We ran r2SCAN on Cu7Ge in Fm-3m and found that its atomic volume is 12 Å³ per atom.

When BaAuZnGe2 in I4mm is calculated with r2SCAN+SOC, the atomic volume is 22 Å³ per atom.

When Sn2HfO4 in P42/mbc is calculated with CHGNet 0.3.0 (machine-learned potential), the atomic volume is 17 Å³ per atom.

We ran PBEsol on ZnPdCuSn in I-4m2 and found that its atomic volume is 15 Å³ per atom.

When HfMoSn in I4mm is calculated with HSE06, the atomic volume is 19 Å³ per atom.

We ran PET-OMat-S (machine-learned potential) on V6Al2C in Immm (remark: doubtful) and found that its atomic volume is 13 Å³ per atom.

We ran optB86b-vdW on half-Heusler LuNiSb (pressure: 8 GPa) and found that its atomic volume is 19 Å³ per atom. When LuNiSb (F-43m) at ambient pressure is measured, the volume is 20.04 Å³/atom (diffraction).

We ran optPBE-vdW on Pd3Cu in Pm-3m and found that its atomic volume is 15 Å³ per atom.

We ran LDA on CaSr3S4 in P4/mmm and found that its atomic volume is 25 Å³ per atom.

We ran PBEsol+D3(BJ) on SrBaNH in R3m and found that its atomic volume is 20 Å³ per atom.

We ran PET-MAD-S 1.6 (machine-learned potential) on Cd2BN2Cl in C2/c and found that its atomic volume is 18 Å³ per atom.

We ran r2SCAN on W3S8O in Cmmm and found that its atomic volume is 26 Å³ per atom.